DFT results

Hf₃TiCN₃ (Amm2); r2SCAN+D3(BJ)-ATM; E_form -1.8 eV/atom
MgCu₂SiSe₄ (I4̄2m); LDA; E_form -0.5 eV/atom
LaLu₂In₃ (P4/mmm); PBEsol; E_form -0.5 eV/atom
NaF₂H (P6₃/mmc); PBEsol; E_form -2.3 eV/atom; vs measured: NaF2H (R-3m): formation enthalpy -920.1 kJ/mol (298.15 K, National Bureau of Standards evaluation of thermochemical data)
ZrVNbN₃ (P3m1); MACE-MPA-0 (machine-learned potential); E_form -1.2 eV/atom
PtInF₆ (C2/m); rVV10; E_form -1.8 eV/atom
Be₂PN₃ (Cmc2₁); LDA; E_form -1.3 eV/atom
GaB3Sb4 (Pmm2); r2SCAN+SOC; E_form 0.3 eV/atom
TaVCrRu (P4mm); BEEF-vdW; E_form -0.3 eV/atom
Rb₃AgI₄ (Cmmm); SCAN (remark: doubtful: it includes the strain energy of another functional's geometry); E_form -1.4 eV/atom
ScHf3Zr2 (P-62m); PBEsol; E_form 0.0 eV/atom
Mo₄S₅Se₃ (P3m1); HSE06+D3(BJ); E_form -0.9 eV/atom
Ag₂MnPbTe₄ (I4̄2m); SevenNet-l3i5 (machine-learned potential); E_form -0.1 eV/atom
AgRu₂ (P6₃/mmc); PBEsol; E_form 0.3 eV/atom
BiSbV₂O₈ (P2); HSE06; E_form -1.9 eV/atom
CdHOF (Pmn2₁); r²SCAN; E_form -1.7 eV/atom
WSe2 (P42/mnm); PBEsol; E_form -0.1 eV/atom; vs measured: WSe2 (P63/mmc): formation enthalpy -185.5 kJ/mol, or -0.6409 eV/atom (powder, 298.15 K, fluorine combustion calorimetry)
In₂B₂PSbAs₂ (Pm); r²SCAN; E_form 0.2 eV/atom
TiCu₂Sb (P4/mmm); BLYP; E_form -0.1 eV/atom
In2GaAlSb4 (Pm); HSE06 (remark: doubtful: it includes the strain energy of another functional's geometry); E_form -0.2 eV/atom
MoNi₂ (Fd3̄m); WC; E_form 0.0 eV/atom
HfNi2Cu (P4/mmm); OFR2; E_form -0.3 eV/atom
Cl₃F (Cmc2₁); r2SCAN+D3(BJ); E_form -0.3 eV/atom
NiAuCu₂Sn₈ (I4/mmm); HSE06; E_form 0.0 eV/atom
CaRu2Sb2 (I4/mmm); revTPSS; E_form -0.4 eV/atom
La2OsPd (Amm2); r2SCAN+D3(BJ); E_form -0.3 eV/atom
ScIrCoIn (F4̄3m); HSE06; E_form -0.5 eV/atom
Rb3ClBr2 (P-3m1); PBEsol; E_form -1.9 eV/atom
MoSn3S7Se (P3m1); rVV10; E_form -0.5 eV/atom
RbInO₂ (R3m); HSE06; E_form -1.5 eV/atom
BeCdSn₂Sb₂As₂ (Fmm2); PBEsol; E_form 0.0 eV/atom
CsRbAlInO₄ (P2/m); PBEsol; E_form -1.8 eV/atom